compound	space group	theory	average volume per atom [Å3/atom]	experiment
CrFeB₂	I4₁md, #109	GGA-PBE	8.2	-
LaCu3Rh4O12	Im-3	r²SCAN	10.3	-
Y₂RhSi₃	P6/mmm, #191	GGA-PBE	19.2	-
ErRu₂In	Fm-3m, #225	r²SCAN	17.5	-
MgH₂SO₄F₂	Pnma, #62	HSE06+D3	11.6	-
LiYPdPb	F-43m	GGA-PBE	20.1	-
KTlTe₂	I-4, #82	r²SCAN+rVV10	33.8	-
Mn₃Pd₂F₁₀	Pbcn, #60	r²SCAN+U	13.3	-
CuMn₅O₈	I-4m2, #119	r²SCAN	10.7	-
ZrNbI₅	P-1, #2	r²SCAN+rVV10	33.7	-
LiLuTi₂O₆	R3, #146	r²SCAN	11.1	-
FeF2	C2/m	r²SCAN+U	12.9	FeF2 (P42/mnm): volume = 12.17 Å³/atom (diffraction)